{"formula": "Cd5STe4", "sg": "R3m, no. 160", "xc": "r²SCAN+rVV10", "bulk modulus B0 [GPa]": 45}
{"formula": "AuK2Zn", "sg": "R3m, no. 160", "xc": "rev-vdW-DF2", "net spin moment [μB per atom]": 0.0}
{"formula": "NiTc3O8", "sg": "R-3m", "xc": "r²SCAN+U+rVV10", "net spin moment [μB per atom]": 0.0}
{"formula": "Nb2O2(Se2O5)(SeO3)2", "sg": "Pc", "xc": "r²SCAN+rVV10", "net spin moment [μB per atom]": 0.0}
{"formula": "Ge3LaNi5", "sg": "Cmcm, no. 63", "case": "point defect H_i", "xc": "r2SCAN", "H–host binding energy for a single guest atom [eV]": 0.09, "change in cell volume induced by one extra hydrogen atom [Å3]": 2.5, "net cell magnetic moment change ΔM for one added H atom [μB]": 0.00}
{"formula": "Co2B", "sg": "I4/mcm", "xc": "r2SCAN", "average volume per atom [Å³/atom]": 9, "lab value": "volume 8.85 Å³/atom (diffraction)"}
{"formula": "AgBiS2", "sg": "R-3m", "xc": "optB86b-vdW", "net spin moment [μB per atom]": 0.0}
{"formula": "Ba4N4V", "sg": "P-1, no. 2", "xc": "a learned potential, on slabs that it relaxed and DFT didn't", "area-weighted surface energy of the Wulff shape (MLIP-relaxed slabs, no DFT relaxation) [J/m2]": 0.59, "relative area of the predominant {hkl} family on the equilibrium crystal shape (ECS), from MLIP-optimized slabs without DFT reoptimization [%]": 23, "flatness of the Wulff polyhedron based on surface slabs relaxed only with a machine-learned force field": 1.32, "equilibrium morphology elongation (slabs optimised with an ML potential, not with DFT)": 1.188, "ECS sphericity from MLFF-relaxed slabs without DFT relaxation": 0.91}
{"formula": "rock salt AsIn", "sg": "Fm-3m, no. 225", "case": "point defect N_i", "xc": "r2SCAN", "N–host binding energy for a single guest atom [eV]": -1.02, "change in cell volume induced by one extra nitrogen atom [Å3]": 11.2, "net cell magnetic moment change ΔM for one added N atom [μB]": 0.00}
{"formula": "BaIn6Pd", "sg": "P4/mmm, no. 123", "xc": "r2SCAN", "bulk modulus B0 [GPa]": 53}
{"formula": "Ce4Ni3Pt", "sg": "Pmm2, no. 25", "xc": "r2SCAN", "remark": "the magnetic order is undecided", "net spin moment [μB per atom]": 0.5}
{"formula": "rhombohedral Bi2Te3", "sg": "R-3m, no. 166", "xc": "r²SCAN+rVV10", "density ρ [g/cc]": 7.56, "energy relative to competing phases [meV atom⁻¹]": -64, "atomization energy per atom [eV per atom]": 2.77, "lab value": "density 7.7 g/cm³ (rhombohedral, 293 K), cohesive energy 2.34 eV per atom (heats of formation)"}